{"formula": "ZnSnO2", "sg": "P4/nmm", "xc": "r²SCAN+rVV10", "remark": "without LO-TO splitting", "highest zone-center phonon [cm-1]": 560}
{"formula": "Cu4O2SeS", "sg": "P2", "case": "-1.5% biaxial strain in the (001) plane", "xc": "PET-OMat-S (machine-learned potential)", "volume [Å³/atom]": 14}
{"formula": "GaSe", "case": "sheet", "xc": "PBE+D3", "electron affinity [eV]": 3.6}
{"formula": "KO₃Cl", "sg": "Pnma, no. 62", "measured": "KO3Cl (P21/m): band gap 8.0 eV (reflection and photoemission yield spectra)", "xc": "r2SCAN", "calculated smallest direct gap [eV]": 6.170}
{"formula": "PbZnSTe", "sg": "R3m, no. 160", "xc": "HSE03", "calculated smallest direct gap [eV]": 1.788}
{"formula": "In₂GaTe₂Se", "sg": "Immm, no. 71", "xc": "PBEsol", "formation energy [eV/atom]": -0.3}
{"formula": "ReBiO₄", "sg": "Cmcm, no. 63", "case": "-3% axial strain in the [001] direction", "measured": "ReBiO4 (Cmcm): a = 3.839, b = 14.914, c = 5.534 Å (diffraction, on the paper's own axes)", "xc": "LDA", "lattice constant a [Å]": 3.854, "lattice constant b [Å]": 15.11, "lattice constant c [Å]": 5.303, "density [g/cm³]": 9.880, "mean distance to the nearest neighbour [Å]": 1.985, "shortest distance from Re to its first shell of neighbours [Å]": 1.854}
{"formula": "ZrTiI8", "sg": "C2", "case": "-1% biaxial strain in the (100) plane", "xc": "PBE+D3(BJ)", "energy relative to the unstrained cell [meV/atom]": 0.950, "mean in-plane stress, positive in tension [GPa]": -0.386}